Computed values

crystal, symmetry, case, functional, calculated Eg (direct) [eV], measured
lithium zinc tin sulfide (Li2ZnSnS4), P-42c, -, HSE, 3.325, "Li2ZnSnS4 (Pc): band gap 2.87 eV (powder, diffuse reflectance)"
silver gallium sulfide (AgGaS2), R3m, -, DFT-LDA, 0.636, AgGaS2 (I-42d): band gap 2.56 eV
C2Cl4N3P, Cmcm, at p = 4 GPa, DFT-LDA, 3.283, -
K2H2Te, C2/c, -, sX-LDA, 3.514, -
lead cadmium tin selenide (Pb2CdSnSe4), P3m1, -, HSE, 1.723, -
Mg3CdSn2O6, P4mm, -, TASK, 2.251, -
KRbCd2Ir2Cl12, C2, -1% uniaxial strain along [100], GGA-PBEsol, 2.215, -
Cs2RbAsF6, Fm-3m, +2.4% biaxial strain parallel to (110), DD-r²SCANH, 8.073, -
Zr2TiS6, P-31m, -, rev-vdW-DF2, 0.926, -
CO2, P42/mnm, at 4 GPa, HISS, 10.35, -
zirconium platinum antimonide (Zr3Pt4Sb4), I-42m, -, TASK, 1.769, -
C14H18Ag2Cl4N2, C2/m, -, HISS, 1.912, -